Simulation summary

1. Al2BAs3 (P3m1), (11-20) surface, 3.8 Å film: PBE calculated lowest direct bandgap 1.595 eV
2. Ir2La2I (No. 194), neutral vacancy on the I sublattice, 30-atom cell, from the pure elements: PET-OMat-S (machine-learned potential) defect formation energy 3.23 eV
3. Ag3LaBa2O7 (No. 47): revPBE N(E) within ~0.4 eV of EF 0.276 states/eV per atom
4. NiCoFe (No. 44): PBEsol V/N 10.7 Å³/atom
5. Ge4S2SeTe (Pm): HSE06@PBE calculated lowest direct bandgap 0.513 eV
6. zinc germanium nitride (010) surface (No. 14), 15.9 Å film: HSE06@PBE valence band maximum below the vacuum level 6.84 eV
7. Rb2ClF (No. 123): PBEsol V/N 29.8 Å³/atom
8. B2 ScCu (Pm-3m): PBEsol N(E) within ~0.4 eV of EF 0.830 states/eV per atom
9. TaSiC2 (P3m1), Ti substituting for Ta (site 1 of 2), under +1.5% of biaxial strain in the (0001) plane (on the ordered crystal's own axes), 1 in 8: PBE unit-cell edge length a 3.270 Å, unit cell dimension c 10.86 Å, average distance from the dopant site to its 4 nearest neighbors 2.072 Å, volume change per atom -0.403 %
10. AgInTe2 (No. 113): PET-OMAD-S (machine-learned potential) V/N 27.9 Å³/atom [experimental value: AgInTe2 (I-42d): volume 33.02 Å³/atom (diffraction)]
11. ordered In0.5Ga0.5P (No. 156): MACE-MPA-0 (machine-learned potential) formation enthalpy -0.30 eV atom⁻¹
12. tin triphosphide (No. 166): r²SCAN N(E) within ~0.2 eV of EF 0.216 states/eV per atom
13. ordered Si0.25Ge0.75O2 (No. 5): PBEsol ω_max(Γ) of the simulation cell 1045 cm⁻¹, ΔH_mix relative to SiO2 (P41212) and GeO2 (P41212) 7.208 meV/atom
14. rock-salt scandium antimonide (001) surface (No. 225), 8.8 Å film: PBE N(E) within ~0.2 eV of EF 0.167 states/eV per atom
15. sulvanite (VCu3S4): PBEsol conduction-band effective mass 1.66 m_0
16. Al3AsSb2 (010) surface (No. 44), 6.3 Å film: LDA CBM depth below vacuum 5.23 eV